DFT results

When Ir4Rh5Ni [P4/mmm, #123] (uniaxial [001] strain of -1%) is calculated with GGA-PBEsol, the volume is 13 Å³/atom. We ran HSE on TlC4O2F2 [P-1, #2] (uniaxial [010] strain of +1.5%) (remark: doubtful: it relaxed to a cell whose proportions differ from the given one's by over 8%) and found that its volume is 15 Å³/atom. When unstrained TlC4O2F2 (P-1) is measured, the volume is 13.59 Å³/atom (293 K, diffraction). We ran MACE-MPA-0 (machine-learned potential) on Sc3Ti5N8 [R-3m, #166] (uniaxial [1-100] strain of +2%) and found that its volume is 10 Å³/atom. We ran SevenNet-0 (machine-learned potential) on CaBi2GeO6 [R3, #146] and found that its volume is 14 Å³/atom.